## defect chalcopyrite CdIn2Te4
PBE results
mean atomic volume: 37 Å³/atom
measured: volume = 34.10 Å³/atom (diffraction)

## rhombohedral AlCu2Ni (space group R-3m), uniaxial strain ∥ [0001]: +0.75%
PBEsol results
mean atomic volume: 12 Å³/atom

## hexagonal Mg2O3Zn (space group P-6m2), uniaxial strain ∥ [1-100]: +1.2%
rigid-ion Morse (force field) results
mean atomic volume: 11 Å³/atom

## monoclinic InN3SiZn (space group Cc), +1.2% (001) biaxial strain
r2SCAN results
mean atomic volume: 12 Å³/atom

## hexagonal InTe (space group P63/mmc)
PBE+D3 results
mean atomic volume: 37 Å³/atom
measured: InTe (Fm-3m): volume = 29.22 Å³/atom (diffraction)

## hexagonal IrRu (space group P-6m2), -3% (0001) biaxial strain
PBE results
mean atomic volume: 13 Å³/atom

## cubic Mg2O6SnZr (space group Fm-3m)
rigid-ion Morse (force field) results
mean atomic volume: 13 Å³/atom

## cubic GaMn3N (space group Pm-3m)
PBE results
mean atomic volume: 11 Å³/atom
measured: volume = 11.85 Å³/atom (diffraction)

## monoclinic O5PV (space group C2/m)
PBEsol results
mean atomic volume: 12 Å³/atom
measured: O5PV (Pnma): volume = 11.87 Å³/atom (diffraction)

## cubic MgO2, +0.5% (110) biaxial strain
PBE results
mean atomic volume: 10 Å³/atom

## rhombohedral Al4NiPt3 (space group R3)
PBE results
mean atomic volume: 14 Å³/atom

## AlB5P6 (space group Amm2)
PBE+D3(BJ) results
mean atomic volume: 16 Å³/atom